## wurtzite cadmium selenide [P6$_3$mc]
PBEsol+D3(BJ) results
elastic stiffness c44: 12.02 GPa
Poisson's ratio ν$_H$ in the Hill approximation: 0.388
polycrystalline longitudinal sound velocity: 3.611 km s⁻¹
transverse sound velocity v$_t$ of the polycrystalline aggregate: 1.547 km s⁻¹
Debye temperature from elastic wave velocities: 173.2 K
measured: C44 = 13.15 GPa (wurtzite, single crystal, 298 K, adiabatic), Poisson's ratio = 0.38 (polycrystal, 295 K, from pulse-echo speeds of sound), longitudinal speed of sound = 3.68 km/s (polycrystal, 295 K, ultrasonic pulse-echo), transverse speed of sound = 1540 m/s, or 1.54 km/s (hexagonal, class 6mm, piezoelectrically stiffened shear mode v4D), Debye temperature = 180 K

## tetragonal TiCoPdIn [P4/nmm]
PET-OMat-S (machine-learned potential) results
elastic stiffness c44: 71.97 GPa
highest zone-center phonon frequency of the computed cell: 229.3 cm^-1
Poisson's ratio ν$_H$ in the Hill approximation: 0.356
polycrystalline longitudinal sound velocity: 4.731 km s⁻¹
transverse sound velocity v$_t$ of the polycrystalline aggregate: 2.239 km s⁻¹
Debye temperature from elastic wave velocities: 301.8 K

## AgGaS2 [P-4m2]
SevenNet-0+D3(BJ) (machine-learned potential) results
elastic stiffness c44: 19.49 GPa
Poisson's ratio ν$_H$ in the Hill approximation: 0.377
polycrystalline longitudinal sound velocity: 4.321 km s⁻¹
transverse sound velocity v$_t$ of the polycrystalline aggregate: 1.922 km s⁻¹
Debye temperature from elastic wave velocities: 233.3 K
measured: AgGaS2 (I-42d): Poisson's ratio = 0.37, Debye temperature = 255 K

## tetragonal ordered Hf$_{0.5}$Ti$_{0.5}$In$_{0.5}$Ga$_{0.5}$ [P4mm]
PET-OMat-S (machine-learned potential) results
elastic stiffness c44: 71.98 GPa
highest zone-center phonon frequency of the computed cell: 234.2 cm^-1
Poisson's ratio ν$_H$ in the Hill approximation: 0.283
polycrystalline longitudinal sound velocity: 4.309 km s⁻¹
transverse sound velocity v$_t$ of the polycrystalline aggregate: 2.372 km s⁻¹
Debye temperature from elastic wave velocities: 295.8 K

## tetragonal Ti$_2$MoRu$_4$Ag [P4/mmm]
PET-MAD-S 1.6 (machine-learned potential) results
elastic stiffness c44: 79.14 GPa
highest zone-center phonon frequency of the computed cell: 331.8 cm^-1
Poisson's ratio ν$_H$ in the Hill approximation: 0.301
polycrystalline longitudinal sound velocity: 5.619 km s⁻¹
transverse sound velocity v$_t$ of the polycrystalline aggregate: 2.999 km s⁻¹
Debye temperature from elastic wave velocities: 407.3 K

## Ir3PtCo2 [P3m1]
PET-OMat-S (machine-learned potential) results
elastic stiffness c44: 71.51 GPa
highest zone-center phonon frequency of the computed cell: 280.3 cm^-1
Poisson's ratio ν$_H$ in the Hill approximation: 0.319
polycrystalline longitudinal sound velocity: 4.755 km s⁻¹
transverse sound velocity v$_t$ of the polycrystalline aggregate: 2.452 km s⁻¹
Debye temperature from elastic wave velocities: 341.2 K

## trigonal Ag$_4$PtAu [P$\bar{3}$m1], 1 + 1 superlattice
PET-MAD-S 1.6 (machine-learned potential) results
elastic stiffness c44: 23.08 GPa
Poisson's ratio ν$_H$ in the Hill approximation: 0.363
polycrystalline longitudinal sound velocity: 3.477 km s⁻¹
transverse sound velocity v$_t$ of the polycrystalline aggregate: 1.611 km s⁻¹
Debye temperature from elastic wave velocities: 210.3 K

## tetragonal zinc diarsenide [I4$_1$22]
PET-MAD-S 1.6+D3(BJ) (machine-learned potential) results
elastic stiffness c44: 40.71 GPa
Poisson's ratio ν$_H$ in the Hill approximation: 0.245

## rhombohedral CaHfSb$_2$ [R$\bar{3}$m]
PET-OMat-S (machine-learned potential) results
elastic stiffness c44: 44.99 GPa
highest zone-center phonon frequency of the computed cell: 183.6 cm^-1
Poisson's ratio ν$_H$ in the Hill approximation: 0.291
polycrystalline longitudinal sound velocity: 3.717 km s⁻¹
transverse sound velocity v$_t$ of the polycrystalline aggregate: 2.019 km s⁻¹
Debye temperature from elastic wave velocities: 220.5 K

## B8 barium monoxide
DFT-r2SCAN results
elastic stiffness c44: 23.77 GPa
Poisson's ratio ν$_H$ in the Hill approximation: 0.324
polycrystalline longitudinal sound velocity: 4.291 km s⁻¹
transverse sound velocity v$_t$ of the polycrystalline aggregate: 2.189 km s⁻¹
Debye temperature from elastic wave velocities: 266.6 K
measured: BaO (NaCl structure, Fm-3m): Debye temperature = 291 K (from elastic constants, from measured elastic constants); BaO (rock salt, Fm-3m): Poisson's ratio = 0.256 (single crystal, 298 K, Hill average from single-crystal constants, ultrasonic pulse), longitudinal speed of sound = 4.528 km/s (296 K, adiabatic, Hill average of single-crystal constants, ultrasonic pulse), transverse speed of sound = 2.43 km/s (298 K, adiabatic, Hill average of single-crystal constants, ultrasonic pulse)

## tetragonal MnCo$_3$ [P4/mmm]
MEAM (force field) results
elastic stiffness c44: 111.1 GPa
highest zone-center phonon frequency of the computed cell: 248.4 cm^-1
Poisson's ratio ν$_H$ in the Hill approximation: 0.387

## tetragonal AgCu$_2$Br$_4$ [P$\bar{4}$2m]
PET-MAD-S 1.6 (machine-learned potential) results
elastic stiffness c44: 5.07 GPa
highest zone-center phonon frequency of the computed cell: 189.9 cm^-1
Poisson's ratio ν$_H$ in the Hill approximation: 0.396
polycrystalline longitudinal sound velocity: 2.368 km s⁻¹
transverse sound velocity v$_t$ of the polycrystalline aggregate: 0.984 km s⁻¹
Debye temperature from elastic wave velocities: 110.3 K

## rhombohedral LiSmTe$_2$ [R$\bar{3}$m]
PET-OMat-S (machine-learned potential) results
elastic stiffness c44: 13.07 GPa
highest zone-center phonon frequency of the computed cell: 193.8 cm^-1
Poisson's ratio ν$_H$ in the Hill approximation: 0.268
polycrystalline longitudinal sound velocity: 3.068 km s⁻¹
transverse sound velocity v$_t$ of the polycrystalline aggregate: 1.728 km s⁻¹
Debye temperature from elastic wave velocities: 184.4 K

## tetragonal NbNi [P4/mmm]
SevenNet-l3i5 (machine-learned potential) results
remark: doubtful: it relaxed to a cell whose proportions differ from the given one's by over 8%
elastic stiffness c44: 95.93 GPa
highest zone-center phonon frequency of the computed cell: 252.3 cm^-1
Poisson's ratio ν$_H$ in the Hill approximation: 0.399
polycrystalline longitudinal sound velocity: 5.896 km s⁻¹
transverse sound velocity v$_t$ of the polycrystalline aggregate: 2.421 km s⁻¹
Debye temperature from elastic wave velocities: 334.3 K

## tetragonal PdPtSi [P4/nmm]
MACE-MPA-0 (machine-learned potential) results
elastic stiffness c44: 9.59 GPa
highest zone-center phonon frequency of the computed cell: 457.4 cm^-1
Poisson's ratio ν$_H$ in the Hill approximation: 0.427

## MgHf2In [P4/mmm]
PET-OMAD-S (machine-learned potential) results
elastic stiffness c44: 72.31 GPa
highest zone-center phonon frequency of the computed cell: 255.8 cm^-1
Poisson's ratio ν$_H$ in the Hill approximation: 0.296
polycrystalline longitudinal sound velocity: 3.701 km s⁻¹
transverse sound velocity v$_t$ of the polycrystalline aggregate: 1.992 km s⁻¹
Debye temperature from elastic wave velocities: 241.1 K

## rhombohedral NbWB$_4$ [R$\bar{3}$m], 2 + 2 superlattice
MACE-MPA-0 (machine-learned potential) results
elastic stiffness c44: 185.6 GPa
Poisson's ratio ν$_H$ in the Hill approximation: 0.242
polycrystalline longitudinal sound velocity: 7.918 km s⁻¹
transverse sound velocity v$_t$ of the polycrystalline aggregate: 4.619 km s⁻¹
Debye temperature from elastic wave velocities: 716.7 K

## tetragonal IrCoGe [P4/nmm]
PET-OMat-S (machine-learned potential) results
elastic stiffness c44: 3.27 GPa
highest zone-center phonon frequency of the computed cell: 286.9 cm^-1
Poisson's ratio ν$_H$ in the Hill approximation: 0.435

## FePtNi [P-6m2]
MACE-MPA-0 (machine-learned potential) results
elastic stiffness c44: 55.94 GPa
highest zone-center phonon frequency of the computed cell: 238.3 cm^-1
Poisson's ratio ν$_H$ in the Hill approximation: 0.322
polycrystalline longitudinal sound velocity: 4.848 km s⁻¹
transverse sound velocity v$_t$ of the polycrystalline aggregate: 2.485 km s⁻¹
Debye temperature from elastic wave velocities: 351.5 K

## tetragonal MgPt$_2$In [P4/mmm]
MACE-MPA-0 (machine-learned potential) results
elastic stiffness c44: 65.25 GPa
highest zone-center phonon frequency of the computed cell: 247.8 cm^-1
Poisson's ratio ν$_H$ in the Hill approximation: 0.340
polycrystalline longitudinal sound velocity: 3.887 km s⁻¹
transverse sound velocity v$_t$ of the polycrystalline aggregate: 1.915 km s⁻¹
Debye temperature from elastic wave velocities: 249.5 K

## rhombohedral CdZn$_5$Se$_3$S$_3$ [R3], 1 + 1 superlattice
PET-OMAD-S (machine-learned potential) results
elastic stiffness c44: 23.41 GPa
highest zone-center phonon frequency of the computed cell: 294.1 cm^-1
Poisson's ratio ν$_H$ in the Hill approximation: 0.317
polycrystalline longitudinal sound velocity: 4.538 km s⁻¹
transverse sound velocity v$_t$ of the polycrystalline aggregate: 2.350 km s⁻¹
Debye temperature from elastic wave velocities: 281.1 K

## tetragonal SrLu$_2$H$_8$ [P4/mmm]
PET-OMAD-S (machine-learned potential) results
elastic stiffness c44: 32.65 GPa
highest zone-center phonon frequency of the computed cell: 1303 cm^-1
Poisson's ratio ν$_H$ in the Hill approximation: 0.211
polycrystalline longitudinal sound velocity: 4.168 km s⁻¹
transverse sound velocity v$_t$ of the polycrystalline aggregate: 2.521 km s⁻¹
Debye temperature from elastic wave velocities: 352.5 K

## tetragonal MoCo$_3$Ni$_4$ [I4/mmm]
PET-OMat-S (machine-learned potential) results
elastic stiffness c44: 135.0 GPa
Poisson's ratio ν$_H$ in the Hill approximation: 0.297
polycrystalline longitudinal sound velocity: 6.063 km s⁻¹
transverse sound velocity v$_t$ of the polycrystalline aggregate: 3.256 km s⁻¹
Debye temperature from elastic wave velocities: 482.4 K

## trigonal Co$_2$Al$_2$Ge [P$\bar{3}$m1]
SevenNet-l3i5 (machine-learned potential) results
elastic stiffness c44: 67.33 GPa
Poisson's ratio ν$_H$ in the Hill approximation: 0.311
polycrystalline longitudinal sound velocity: 6.274 km s⁻¹
transverse sound velocity v$_t$ of the polycrystalline aggregate: 3.288 km s⁻¹
Debye temperature from elastic wave velocities: 459.3 K

## tetragonal CeCoSiH [P4/nmm]
MACE-MPA-0 (machine-learned potential) results
elastic stiffness c44: 71.51 GPa
highest zone-center phonon frequency of the computed cell: 869.0 cm^-1
Poisson's ratio ν$_H$ in the Hill approximation: 0.243
polycrystalline longitudinal sound velocity: 5.097 km s⁻¹
transverse sound velocity v$_t$ of the polycrystalline aggregate: 2.968 km s⁻¹
Debye temperature from elastic wave velocities: 404.5 K

## rhombohedral NaTmSe$_2$ [R$\bar{3}$m]
MACE-MPA-0 (machine-learned potential) results
elastic stiffness c44: 19.76 GPa
highest zone-center phonon frequency of the computed cell: 179.9 cm^-1
Poisson's ratio ν$_H$ in the Hill approximation: 0.231
polycrystalline longitudinal sound velocity: 3.525 km s⁻¹
transverse sound velocity v$_t$ of the polycrystalline aggregate: 2.086 km s⁻¹
Debye temperature from elastic wave velocities: 233.7 K

## rhombohedral zinc metasilicate [R3c]
rigid-ion Morse (force field) results
elastic stiffness c44: 50.61 GPa
highest zone-center phonon frequency of the computed cell: 935.7 cm^-1
Poisson's ratio ν$_H$ in the Hill approximation: 0.326
polycrystalline longitudinal sound velocity: 7.390 km s⁻¹
transverse sound velocity v$_t$ of the polycrystalline aggregate: 3.758 km s⁻¹
Debye temperature from elastic wave velocities: 606.2 K

## CuIn2AsS2 [I-4m2]
PET-OMat-S (machine-learned potential) results
elastic stiffness c44: 32.60 GPa
highest zone-center phonon frequency of the computed cell: 289.9 cm^-1
Poisson's ratio ν$_H$ in the Hill approximation: 0.314
polycrystalline longitudinal sound velocity: 4.268 km s⁻¹
transverse sound velocity v$_t$ of the polycrystalline aggregate: 2.223 km s⁻¹
Debye temperature from elastic wave velocities: 255.9 K

## tetragonal HfTaMn$_2$ [P4/mmm]
PET-OMat-S (machine-learned potential) results
elastic stiffness c44: 52.51 GPa
Poisson's ratio ν$_H$ in the Hill approximation: 0.328
polycrystalline longitudinal sound velocity: 4.626 km s⁻¹
transverse sound velocity v$_t$ of the polycrystalline aggregate: 2.340 km s⁻¹
Debye temperature from elastic wave velocities: 316.6 K

## tetragonal Ca$_2$MgGa$_7$ [P$\bar{4}$m2]
PET-OMat-S (machine-learned potential) results
elastic stiffness c44: 15.98 GPa
highest zone-center phonon frequency of the computed cell: 253.3 cm^-1
Poisson's ratio ν$_H$ in the Hill approximation: 0.317
polycrystalline longitudinal sound velocity: 3.993 km s⁻¹
transverse sound velocity v$_t$ of the polycrystalline aggregate: 2.067 km s⁻¹
Debye temperature from elastic wave velocities: 249.2 K

## tetragonal V$_2$Pd [P4/nmm]
PET-OMat-S (machine-learned potential) results
elastic stiffness c44: 48.00 GPa
highest zone-center phonon frequency of the computed cell: 306.9 cm^-1
Poisson's ratio ν$_H$ in the Hill approximation: 0.382
polycrystalline longitudinal sound velocity: 5.332 km s⁻¹
transverse sound velocity v$_t$ of the polycrystalline aggregate: 2.333 km s⁻¹
Debye temperature from elastic wave velocities: 324.7 K

## GeS2 [I-42d]
DFT-PBEsol results
elastic stiffness c44: 25.64 GPa
Poisson's ratio ν$_H$ in the Hill approximation: 0.231
polycrystalline longitudinal sound velocity: 3.542 km s⁻¹
transverse sound velocity v$_t$ of the polycrystalline aggregate: 2.096 km s⁻¹
Debye temperature from elastic wave velocities: 241.8 K
measured: GeS2 (amorphous): Debye temperature = 170 K (low-temperature limit)